Computed values

rSCAN run on PdCaOS (No. 47) finished: calculated band gap Eg = 0.00 eV
DFT-PBE run on zincblende CdS (No. 216), under biaxial strain of +1.5% in the (111) plane finished: conduction-band effective mass = 0.11 m_0 [experimental value: unstrained CdS (phase not stated): electron mass 0.21 m_e (averaged effective mass)]
DFT (LDA) run on HfSSe, ultrathin sheet, lattice parameters set to PtSSe values finished: average distance from each atom to its closest neighbor = 2.536 Å, out-of-plane distance between the outermost atoms = 3.213 Å, average distance from the Hf site to its 6 nearest neighbors = 2.566 Å
DFT-PBEsol run on Fe₆Co₅Ni intermetallic (No. 65), under biaxial strain of -1% in the (001) plane finished: magnetic moment = 2.13 Bohr magnetons per atom
HSE06@PBE run on Zn₄SbB₃O₁₀ (No. 8) finished: calculated band gap Eg = 3.37 eV
DFT-PBEsol run on Fe2Co2Ni (I4mm), +1.2% shear strain between [110] and [001] finished: magnetic moment = 1.83 Bohr magnetons per atom
DFT-PBE run on Co₂Cu₂InTl intermetallic (No. 187) finished: magnetic moment = 0.40 Bohr magnetons per atom
MACE-MPA-0 (machine-learned potential) run on WMoO6 (P4mm) finished: V/N = 14.6 A^3/atom
DFT-PBE run on lithium nickel phosphide (Li₅Ni₉P₇) (No. 174) finished: highest spin magnetic moment among all atomic sites = 0.000 μB
DFT (r2SCAN) run on ThAu₂ intermetallic (No. 191) finished: V/N = 22.7 A^3/atom [experimental value: volume 22.25 Å³/atom (diffraction)]
DFT (r2SCAN) run on Ru3RhN (Pm-3m) finished: V/N = 12.5 A^3/atom
DFT-PBE run on MnCoNi₂ intermetallic (No. 216) finished: ρ = 8.295 g/cm³, average distance from each atom to its closest neighbor = 2.468 Å, unit-cell edge length a = 5.700 Å, average distance from the Mn site to its 8 nearest neighbors = 2.468 Å